First-principles data

DFT-LDA gives VAu in P2$_1$/m (remark: doubtful) an electronic density of states near the Fermi level (within about 0.2 eV) of 0.813 states/eV per atom and a Fermi-surface average of v$_F$ of 3.085 10⁵ m/s.

PET-OMAD-S (machine-learned potential) gives Pd$_2$Si$_3$ in P6$_3$/mmc an atomic volume of 15.6 A^3/atom.

HSE06 hybrid DFT gives RbBrCl$_2$ in R-3m (-1% isotropic strain within the (0001) plane) an electron effective mass of 0.98 m_e.

B3LYP gives F in Cmce (at 4 GPa) a theoretical E$_{gap}$ of 6.34 eV.

rVV10 gives C$_2$Cl$_4$N$_3$P in Cmcm (-1.5% isotropic strain within the (010) plane) a strain energy of 0.749 meV atom⁻¹ and an average in-plane stress (σ$_{xx}$ + σ$_{yy}$)/2 (tensile > 0) of -0.446 GPa.

PET-MAD-S 1.6 (machine-learned potential) predicts that AuZn5 in P-62m has a Voigt–Reuss–Hill shear modulus of 35.47 GPa, a VRH Young's modulus of 94.20 GPa, an energy relative to the Cmmm phase of -32.22 meV atom⁻¹, a Poisson's ratio ν$_H$ in the Hill approximation of 0.328, an isotropic aggregate V$_P$ of 3.733 km s⁻¹ and a speed of sound (shear waves, polycrystal) of 1.889 km s⁻¹.

r2SCAN meta-GGA predicts that Ag$_2$CdZn$_3$Ga$_2$S$_8$ in P1 (uniaxial strain ε = -3% along [010]) has a d$_{max}$ from Cd to its first coordination shell of 2.534 Å and a mean lateral strain ε$_{lat}$ of 0.977 %.

GLLB-SC predicts that ε-indium sulfide (uniaxial strain ε = -0.5% along [11-20]) has a theoretical E$_{gap}$ of 1.60 eV. Measurements on unstrained In2S3 (beta, tetragonal, I41/amd) find a band gap of 2.0 eV (single crystal, optical absorption).